Calculated properties

We ran PBE+D3(BJ) on BiSb5Te9 in Cm and found that its energy of formation is -0.14 eV/atom.
We ran DFT-PBE on GaInO3 in R3c and found that its energy of formation is -1.66 eV/atom.
We ran PBE+D3(BJ) on α-LiAlO2 in R-3m (remark: doubtful: it includes the strain energy of another functional's geometry) and found that its energy of formation is -2.85 eV/atom. Experimentally, LiAlO2 (P41212) has a formation enthalpy of -1190 kJ/mol, or -3.08 eV/atom (298 K, Kubaschewski's thermochemical tables).
When ordered Zr0.5Ti0.5S2 in Pc is calculated with DFT-r2SCAN (remark: doubtful: it includes the strain energy of another functional's geometry), the energy of formation is -1.52 eV/atom.